DFT results

PtV2S4Se2 (C2/m, no. 12)
functional: rVV10
remark: without LO-TO splitting
maximum zone-center phonon frequency (no LO-TO splitting): 380 cm⁻¹

CdSnPAs (I212121, no. 24), +2% biaxial strain in the (100) plane
functional: r²SCAN
E(ε) − E(0): 5.084 meV per atom
average in-plane normal stress (+ tensile, − compressive): 1.483 GPa

LaCuO2 (P63/mmc, no. 194)
functional: LDA
m_e*: 0.92 m₀

PH2F3 (Cmcm, no. 63), at 2 GPa
functional: RS-DDH
computed bandgap: 11.40 eV

CaPt2BP (I4mm, no. 107)
functional: MS-B86bl
electronic DOS in a window of about ±0.2 eV centered on the Fermi energy: 0.427 states/eV per atom

AgZn2AlSe4 (I-42m, no. 121)
functional: PET-MAD-S 1.6 (machine-learned potential)
C44: 31.19 GPa
Poisson's ratio ν_H in the Hill approximation: 0.326
aggregate compressional wave velocity V_P: 4.161 km s⁻¹
transverse elastic wave velocity in the polycrystal: 2.113 km s⁻¹
Debye temperature Θ_D from the average sound velocity: 245.6 K

CsRb2AgF4 (Imm2)
functional: PBE0
computed bandgap: 4.76 eV

LaMn2Si2 (I4/mmm, no. 139)
functional: PET-OMat-S (machine-learned potential)
remark: without LO-TO splitting
maximum zone-center phonon frequency (no LO-TO splitting): 363 cm⁻¹

Cs2AuI (R3m, no. 160)
functional: r²SCAN
average volume per atom: 53.4 Å³ per atom

CaY4Se7 (Cm, no. 8)
functional: GW (G0W0@PBEsol)
computed bandgap: 1.56 eV

Si2CSn (Fmm2, no. 42)
functional: WC
average volume per atom: 18.5 Å³ per atom

MgCd3S3Se (P3m1, no. 156), -1.2% biaxial strain in the (0001) plane
functional: r²SCAN
static k value: 8.3

Zr2CuAs4 (P-4m2, no. 115), +1.5% biaxial strain in the (001) plane
functional: MACE-MPA-0 (machine-learned potential)
average volume per atom: 18.6 Å³ per atom

Ba2SrSi6 (R-3, no. 148)
functional: vdW-DF-C09
average volume per atom: 24.5 Å³ per atom

SrZnSb (C2/m, no. 12)
functional: LDA
lowest q = 0 optical phonon frequency ν_opt (minus sign if imaginary): 78.10 cm⁻¹

GaBrI2 (P-1), at 8 GPa
functional: HSE06+D3
computed bandgap: 1.94 eV

Mn2FeAl (F-43m, no. 216)
functional: r²SCAN
magnetic moment per atom: 2.27 Bohr magnetons per atom

VRh2Ir (P4/mmm, no. 123)
functional: OFR2
average volume per atom: 13.4 Å³ per atom

CuBiTiS4 (Imma, no. 74)
functional: PET-OMat-S (machine-learned potential)
remark: without LO-TO splitting
maximum zone-center phonon frequency (no LO-TO splitting): 321 cm⁻¹

ZrRuAuZn (Pmmm, no. 47)
functional: HSE06
remark: without LO-TO splitting
maximum zone-center phonon frequency (no LO-TO splitting): 214 cm⁻¹

Rb3WO3F3 (R3)
functional: MGGAC
computed minimum direct band gap: 5.200 eV

ReVS3Se (P3m1, no. 156)
functional: PBEsol+DMFT
computed bandgap: 0.00 eV

CuS2 (Pnnm)
functional: WC
electronic DOS in a window of about ±0.2 eV centered on the Fermi energy: 0.430 states/eV per atom

Nb3Rh (P4/mmm, no. 123)
functional: HSE06
computed bandgap: 0.00 eV
observed: Nb3Rh (Pm-3n): band gap = 0 eV (a metal, no gap)